compound  symmetry  case  measured  theory  remark  conduction band minimum below the vacuum level [eV]
La3LuO6  P3m1  (11-20) surface, 5.8 Å film  -  GGA-PBE  -  1.38
Mo₃Se₂STe₃  -  isolated sheet  -  r2SCAN meta-GGA  doubtful  3.98
NbVO5  Cm  (010) surface, 5.6 Å film  -  SCAN  -  5.16
InAlAsSb  R3m  (11-20) facet, film thickness 4.3 Å  -  GGA-PBEsol  -  3.74
PdPtSe₂S₂  P-1  isolated sheet, layer count 2  -  rev-vdW-DF2  -  4.45
NaCl-type strontium telluride  -  (110) facet, film thickness 14.0 Å  SrTe (Fm-3m): electron affinity 2.4 eV (temperature dependence of conductivity and thermionic emission)  GGA-PBE  -  2.16
2H-WSSe  P6₃mc  isolated sheet, layer count 2  -  HSE06@PBE  doubtful  4.36
yttrium tantalate  I-4m2  (100) facet, film thickness 4.0 Å  -  revPBE  -  2.30